First-principles data

formula; space group; case; method; remark; result; measured
TaPtSe₂Te₂; P-3m1, trigonal; -; r2SCAN+rVV10; -; "unit cell dimension a 3.711 angstrom; lattice parameter c 12.35 angstrom"; -
Bi₂InS₄Cl; C2/m, monoclinic; (010) face, 3.9 Å thick film; DFT-r2SCAN; -; specific surface energy 0.21 J m⁻²; -
epsilon-InSe; -; two-dimensional structure, 2-layer; optB88-vdW; -; conduction-band effective mass 0.15 m₀; -
Mg₂SeI₂; -; neutral selenium vacancy in a sheet, 35-atom supercell, referenced to the pure elements; DFT-HSE06; doubtful: it includes the strain energy of another functional's geometry; defect formation energy 4.47 eV; -
Cu₃Sn; P6₃/mmc, hexagonal; -; DFT (LDA); -; density of states within about 0.4 eV of the Fermi energy 0.256 states/eV per atom; -
Li₆AsSb; P-6m2, hexagonal; (11-20) face, 11.2 Å thick film; DFT-r2SCAN; -; specific surface energy 0.62 J m⁻²; -
CdS; R3m, rhombohedral; (11-20) face, 6.2 Å thick film; DFT-r2SCAN; -; E_vac − E_VBM 6.21 eV; CdS (P63mc): ionisation energy = 7.21 eV
U₃H₂O₁₀; P-1, triclinic; substitutional phosphorus impurity at the oxygen site (site 5 of 5), 1 out of 20; DFT-PBEsol; -; ΔE_sub 6.26 eV; -
Nb2W3Mo4; P-3m1; (10-10) surface, 7.7 Å film; rev-vdW-DF2; -; work function 4.31 eV; -
Cd₂HgS₂Te; I-4m2, tetragonal; (100) face, 6.5 Å thick film; r2SCAN+D4; -; E_vac − E_VBM 5.41 eV; -
IrCo₇; Fm-3m, cubic; neutral cobalt vacancy (next to 10 Co and 2 Ir), 32-atom host supercell; DFT-r2SCAN; -; "density of states within about 0.4 eV of the Fermi energy 0.775 states/eV per atom; near-EF spin polarization -63.96 %; cell spin magnetic moment 55.22 Bohr magnetons; max. atomic spin moment ms 2.028 Bohr magnetons"; -
Ni₁₂Sn₃Bi; P4/mmm, tetragonal; -; DFT-PBEsol; -; "C33 271.1 GPa; C44 96.88 GPa; Poisson's ratio (Hill) 0.302"; -
Ni6SiS2; I4mm; (100) surface, 5.2 Å film; DFT-HSE06; doubtful: it includes the strain energy of another functional's geometry; specific surface energy 1.31 J m⁻²; -
Cr3W; C2/m; -; DFT-PBEsol; doubtful: it relaxed to a cell whose proportions differ from the given one's by over 8%; density of states within about 0.4 eV of the Fermi energy 0.768 states/eV per atom; -
CsMgTlCl6; P312; S substituting for Cl, 1 in 18; DFT-PBEsol; -; ΔE_sub 2.68 eV; -
MgSe₂; C2/m, monoclinic; -; DFT-PBEsol; -; formation enthalpy -0.73 eV atom⁻¹; -
Ba₂Pd₄AuSn₃; P-4m2, tetragonal; substitutional silicon impurity at the tin site (5-fold site), 8.33% Si doping; optPBE-vdW; -; density of states within about 0.4 eV of the Fermi energy 0.526 states/eV per atom; -
2H-ScCuO₂; -; -; DFT-HSE06; -; "unit cell dimension a 3.230 angstrom; lattice parameter c 11.40 angstrom"; a = 3.215, c = 11.386 Å (290 K, diffraction)
ZrBrCl; R3m; sheet, 4 layers; PET-OMat-S+D3(BJ) (machine-learned potential); -; cleavage energy Ecl 0.31 J m⁻²; -
Sn₆GeSi₅; P3m1, trigonal; neutral tin vacancy (site 5 of 6), 36-atom host supercell; DFT-r2SCAN; -; "mean outward displacement of first-shell atoms from the defect site -0.354 angstrom; maximum displacement of a host atom from its unrelaxed position 0.413 angstrom"; -
Ti₂Te₃; R-3, rhombohedral; substitutional iodine impurity at the tellurium site, 1 out of 18; DFT (LDA); -; density of states within about 0.4 eV of the Fermi energy 0.861 states/eV per atom; -
La₂AsSe; I4₁/amd, tetragonal; -; DFT-r2SCAN; -; density of states within about 0.4 eV of the Fermi energy 0.416 states/eV per atom; -
TaTiRu₆; Pmm2, orthorhombic; -; DFT-r2SCAN; -; "crystallographic density Dx 12.10 g/cm³; mean nearest-neighbour (NN) spacing 2.618 angstrom; unit cell dimension a 4.339 angstrom; b lattice parameter 5.465 angstrom; lattice parameter c 4.835 angstrom; mean nearest-neighbour (NN) distance of ruthenium for a coordination number of 12 2.727 angstrom"; -
MgScPt; Pnma, orthorhombic; (001) face, 12.4 Å thick film; DFT (LDA); -; work function 3.60 eV; -